{"compound": "K2NaInP2", "space_group": "C2/c", "system": "Sn dopant on an In site, 1 in 4", "method": "PBE", "lattice parameter along the a axis [angstrom]": 9.461, "length of lattice vector b [angstrom]": 15.07, "c-axis length [angstrom]": 6.701, "doped-site bond distance d_avg, averaged over the 4 nearest neighbours [angstrom]": 2.704, "ΔV/V (per-atom volumes) [%]": 1.223}
{"compound": "ZrSnS4", "space_group": "P2/m", "method": "PBE+D3(BJ)", "lattice parameter along the a axis [angstrom]": 5.714, "length of lattice vector b [angstrom]": 3.639, "c-axis length [angstrom]": 6.400, "density [g/cc]": 4.223, "⟨d_NN⟩ [angstrom]": 2.555, "β (conventional cell) [deg]": 91.98}
{"compound": "yttrium orthoniobate (YNbO4)", "space_group": "P2/c", "method": "PBE", "lattice parameter along the a axis [angstrom]": 5.134, "length of lattice vector b [angstrom]": 5.485, "c-axis length [angstrom]": 5.341, "density [g/cc]": 5.456, "⟨d_NN⟩ [angstrom]": 1.978, "β (conventional cell) [deg]": 95.88, "observed": "YNbO4 (β-fergusonite, C2/c): density = 5.57 g/cm³ (calculated from cell)"}
{"compound": "BaCaTi2O6", "space_group": "Pmm2", "system": "Sr substituting for Ca, 1 in 4", "method": "PBE", "lattice parameter along the a axis [angstrom]": 3.903, "length of lattice vector b [angstrom]": 7.815, "c-axis length [angstrom]": 4.275, "doped-site bond distance d_avg, averaged over the 4 nearest neighbours [angstrom]": 2.622, "ΔV/V (per-atom volumes) [%]": -0.768}
{"compound": "Ta2PdS6", "space_group": "C2/m", "method": "PBE+D3(BJ)", "lattice parameter along the a axis [angstrom]": 11.57, "length of lattice vector b [angstrom]": 3.249, "c-axis length [angstrom]": 9.845, "density [g/cc]": 6.528, "⟨d_NN⟩ [angstrom]": 2.404, "β (conventional cell) [deg]": 114.7, "observed": "a = 11.787, b = 3.272, c = 9.971 Å (diffraction, on the paper's own axes)"}
{"compound": "Si5Ge3", "space_group": "P-43m", "system": "In dopant on a Si site (next to 4 Si), 5% In", "method": "r2SCAN", "lattice parameter along the a axis [angstrom]": 5.552, "doped-site bond distance d_avg, averaged over the 4 nearest neighbours [angstrom]": 2.534, "ΔV/V (per-atom volumes) [%]": 1.931}
{"compound": "VSe2", "space_group": "P-3m1", "method": "PBE+D3(BJ)", "lattice parameter along the a axis [angstrom]": 3.294, "c-axis length [angstrom]": 5.991, "observed": "a = 3.355, c = 6.134 Å (CdI2 type)"}
{"compound": "MgSiP2O8", "space_group": "Amm2", "method": "r2SCAN", "lattice parameter along the a axis [angstrom]": 5.687, "length of lattice vector b [angstrom]": 6.159, "c-axis length [angstrom]": 6.929}